r2SCAN+rVV10 predicts that α-cobalt(II) iodide has a volume of 30.6 Å³/atom. BEEF-vdW predicts that Ba2 Cu1 O6 Te1 (No. 12) (remark: it relaxed far from the starting structure) has a formation energy of -1.81 eV/atom. HSE06+D3 gives paraelectric antimony sulfoiodide (No. 62) (remark: of the electrons alone, at long wavelengths) a refractive index of 3.11 and a birefringence of 0.849. When SbSI (phase not stated) is measured, the refractive index is 2.7 (least principal value). r2SCAN+rVV10 predicts that chalcopyrite ZnSnP2 (I-42d) has an isotropic shear modulus of 43.5 GPa, an isotropic Young's modulus of 110 GPa, an isotropic Poisson's ratio of 0.260, an elastic constant C11 of 114 GPa, an elastic constant C12 of 56.7 GPa and an elastic constant C13 of 56.9 GPa. SCAN predicts that cubic SrTiO3 (Pm-3m) (remark: without LO-TO splitting) has a highest zone-center phonon frequency of 547 cm-1. Measurements on it find a highest zone-centre phonon of 546 cm⁻¹ (cubic perovskite, earlier experimental reports). rVV10 gives demicheleite-(Br) (bismuth sulfobromide) (No. 62) a volume of 28.2 Å³/atom. When it is measured, the volume is 26.00 Å³/atom (diffraction). BEEF-vdW predicts that Cu3SbSe4 (I-42m) has an isotropic shear modulus of 19.0 GPa, an isotropic Young's modulus of 51.0 GPa, an isotropic Poisson's ratio of 0.338, an elastic constant C11 of 69.2 GPa, an elastic constant C12 of 44.7 GPa and an elastic constant C13 of 44.4 GPa. Measurements on Cu3SbSe4 (I-42m) find a shear modulus of 19 GPa (298 K), a Young's modulus of 53 GPa (298 K) and a Poisson's ratio of 0.3 (polycrystal, 96.6% dense, 295 K, from measured sound velocities). optB88-vdW predicts that half-Heusler niobium iron antimonide has a calculated least direct gap of 1.19 eV. HSEsol predicts that orthorhombic silicon diselenide has a formation energy of -0.52 eV/atom. Experimentally, it has a formation enthalpy of -180 kJ/mol (298 K, thermochemical tables). PBE+D3 predicts that skutterudite CeOs4P12 has a net magnetic moment of 0.00 μB/atom. optB88-vdW predicts that rhombohedral antimony telluride has an isotropic shear modulus of 17.8 GPa, an isotropic Young's modulus of 43.8 GPa, an isotropic Poisson's ratio of 0.232, an elastic constant C11 of 67.5 GPa, an elastic constant C12 of 17.0 GPa and an elastic constant C13 of 17.1 GPa. Experiment gives Sb2Te3 (R-3m) a shear modulus of 18 GPa (polycrystal, 300 K, resonant ultrasound) and a Young's modulus of 45 GPa (polycrystal, 300 K, resonant ultrasound). r2SCAN+D3 gives Heusler Co2TiGa a volume of 12.1 Å³/atom. Experiment gives it a volume of 12.50 Å³/atom (diffraction). HSE06 hybrid DFT gives cristobalite-like boron phosphate a calculated band gap of 9.48 eV. vdW-DF-cx predicts that half-Heusler TiCoSn has a volume of 16.9 Å³/atom. Experimentally, it has a volume of 17.97 Å³/atom (diffraction). DFT-LDA gives rock-salt europium monoxide a lattice constant a of 4.904 Å. In experiments on it, a = 5.15 Å (NaCl type). vdW-DF3-opt2 gives Be4Si2O7(OH)2 (Cmc21) an elastic constant C33 of 226 GPa, an elastic constant C44 of 91.9 GPa and an elastic constant C66 of 61.0 GPa. RPBE predicts that Bi2 Mo2 O9 (No. 14) has an electronic permittivity of 4.69. HSEsol predicts that LaRu4P12 (Im-3) has a volume of 15.0 Å³/atom. r2SCANh predicts that copper metaborate CuB2O4 has a calculated band gap of 2.95 eV. In experiments on CuB2O4 (I-42d), the optical gap is 4.0 eV (roughly, the edge of charge-transfer absorption, at an unstated temperature). vdW-DF3-opt2 gives fluorite-type strontium fluoride an elastic constant C33 of 125 GPa, an elastic constant C44 of 32.1 GPa and an elastic constant C66 of 32.1 GPa. When it is measured, the C44 is 31.28 GPa (fluorite, single crystal, 300 K, ultrasonic). DFT-LDA predicts that calcite CaCO3 (R-3c) has an electronic permittivity of 2.86. In the lab, it shows an electronic permittivity of 2.17 (along c, infrared reflectance). optB88-vdW predicts that Cd1 Cs1 Se3 Tb1 (No. 63) (remark: 4f levels left out) has a calculated band gap of 2.00 eV. As measured, Cd1 Cs1 Se3 Tb1 (Cmcm) has a band gap of 2.67 eV (single crystal, (010) face). rVV10 predicts that CrOCl (chromium(III) oxychloride) (No. 59) has a formation energy of -1.77 eV/atom. Measurements on CrOCl (Pmmn) find a formation enthalpy of -566.47 kJ/mol (298 K). LAK gives A15 V3Sn a volume of 16.7 Å³/atom. Experiment gives it a volume of 15.35 Å³/atom (diffraction). LAK predicts that CsCuS6 (P-1) has a volume of 26.5 Å³/atom. When it is measured, the volume is 25.24 Å³/atom (diffraction). PBE0 gives Fe1 Ti1 (No. 221) a spin moment of Ti of 1.36 μB and a spin moment of Fe of 2.74 μB. HSE06 hybrid DFT gives α-BeH2 (Ibam) a bulk modulus of 25 GPa. PBE0 gives Ruddlesden-Popper Ba3Zr2S7 (No. 136) a calculated least direct gap of 2.38 eV. Experiment gives Ba3Zr2S7 (P42/mnm) a band gap of 1.28 eV (single crystal, 295 K, photoluminescence peak). optB88-vdW predicts that B3 H1 Li1 Na1 O8 Si1 (No. 14) has an elastic constant C33 of 130 GPa, an elastic constant C44 of 34.5 GPa and an elastic constant C66 of 29.9 GPa. r2SCAN+D3 predicts that O11 Pb2 Se2 V2 (No. 2) has a lattice constant a of 6.812 Å, a lattice constant b of 7.155 Å, a lattice constant c of 9.802 Å, a cell angle α of 96.59 degrees, a cell angle β of 93.36 degrees and a cell angle γ of 95.52 degrees. DFT (PBE) gives green phase Y211 a volume of 14.0 Å³/atom. When BaY2CuO5 (Pnma) is measured, the volume is 13.64 Å³/atom (293 K, diffraction). DFT (PBE) gives K2B4O7 (potassium tetraborate) (No. 2) a lattice constant a of 6.561 Å, a lattice constant b of 9.808 Å, a lattice constant c of 10.531 Å, a cell angle α of 89.21 degrees, a cell angle β of 77.40 degrees and a cell angle γ of 78.99 degrees.